DFT results

DyAg₂In (space group Fm3̄m, cubic), neutral In vacancy, In-rich conditions by DFT (PBEsol) → ΔEf 2.59 eV
BaZn₂O₃ (space group Immm, orthorhombic) by r²SCAN+rVV10 → average electron effective mass 0.34 m₀
SrIrBe (space group P4/nmm) by r²SCAN+rVV10 → volumetric mass density 6.49 g/cm3, energy relative to competing phases -14 meV per atom, cohesive energy (E_coh) 4.89 eV per atom, electronic DOS g(EF) 0.43 per eV per atom
beta-Rb2CO3 (space group Pnma) by DFT (r2SCAN) (remark: with most of the surface rearranged) → Wulff shape elongation 1.11, particle flatness (Wulff model) 1.07, average surface energy γ_avg of the Wulff particle 0.284 J/m², formation energy of a 5-nanometer particle -1.837 eV per atom, Wadell sphericity of the Wulff polyhedron 0.92
FeO (space group Immm, orthorhombic) by r²SCAN+U → atomic volume 10.2 Å³ per atom; vs measured: FeO (R-3m): volume 10.05 Å³/atom (10 K, diffraction)
La₅Ru₃Ga₂(100) (space group I2₁3, cubic) by DFT (r2SCAN) → specific surface energy 1.07 J/m²
LuAlO₃ perovskite, compare: mixture by RPBE → GGA-RPBE atomic volume 10.48 Å³ per atom, RPBE formation energy -3.048 eV per atom
RuIn₂ (space group P4/mmm, tetragonal) by DFT (r2SCAN) → atomic volume 21.1 Å³ per atom
c-Hf₃N₄ by DD-r²SCANH with spin-orbit coupling → Eg^dir − Eg (DD-r2SCANH) 0.00 eV
ordered ZnSn₀.₅Si₀.₅P₂ (space group I4̄, tetragonal), Al interstitial defect by the study of a defect (r²SCAN, against HSE06's band edges) → E_form (mid-gap Fermi level, growth conditions favoring the defect) 3.83 eV, midgap interstitial formation energy E_form relative to the elemental phase 2.82 eV
Hg₇Cd₂₄SnSe₃₂ (space group P4̄3m, cubic) by r²SCAN+rVV10 → E_form -0.59 eV per atom
Pm₄HgSe₃ (space group I4/mmm, tetragonal) by r²SCAN+rVV10 → Wulff shape elongation 1.02, particle flatness (Wulff model) 1, average surface energy γ_avg of the Wulff particle 0.85 J/m², formation energy of a 5-nanometer particle -1.568 eV per atom
Zr₅NbC₅ (space group C2/m, monoclinic) by r²SCAN, for its lowest face → specific surface energy 1.58 J/m², work function 3.30 eV
orthorhombic AgInS₂, H interstitial defect by the study of a defect (r²SCAN, against HSE06's band edges) → E_form (mid-gap Fermi level, growth conditions favoring the defect) 0.97 eV
Fe3NiSi (space group P213) by DFT (r2SCAN) → volumetric mass density 7.31 g/cm3, energy relative to competing phases 4 meV per atom, cohesive energy (E_coh) 4.92 eV per atom, electronic DOS g(EF) 0.71 per eV per atom
Cd₁₆MnSi₁₅N₃₂ (space group P1, triclinic) by DFT (r2SCAN) (remark: the magnetic order is undecided) → maximum local moment m_max 2.34 μ_B, saturation magnetization 0.05 T, energy of the lowest non-ferromagnetic order relative to the ferromagnetic state 0.0 meV per magnetic atom
La₂Zr₂O₇ (space group Fd3̄m, cubic) by DFT (r2SCAN) → atomic volume 14.4 Å³ per atom; vs measured: volume 14.26 Å³/atom (diffraction)
HfMn6Ge6 (space group P6/mmm) by DFT (r2SCAN) → E_form -0.26 eV per atom
AuSbS(010) (space group Pnma, orthorhombic) by DFT (r2SCAN) → workfunction 4.68 eV
Ag₂GeTe₂S (space group Cmc2₁, orthorhombic) by r²SCAN+rVV10 → E_form -0.09 eV per atom
BaPt (space group P6₃/mmc, hexagonal) by DFT (PBEsol) → atomic volume 29.2 Å³ per atom; vs measured: volume 30.01 Å³/atom (293 K, diffraction)
AgCuSe₄ (space group P2₁2₁2₁, orthorhombic) by hybrid DFT (HSE06) → computed smallest direct band-gap energy Eg,dir 0.85 eV, bandgap calculated with spin–orbit coupling (SOC) 0.57 eV
La₂SiO₄(CN₂) (space group P2₁/c, monoclinic) by r²SCAN+U ΔSCF, scaled to measurement → predicted lowest Ce³⁺ 4f → 5d excitation energy 3.78 eV
Rb₂HgSnTe₄ (space group I4̄2m, tetragonal) by r²SCAN+rVV10 → E_form -0.70 eV per atom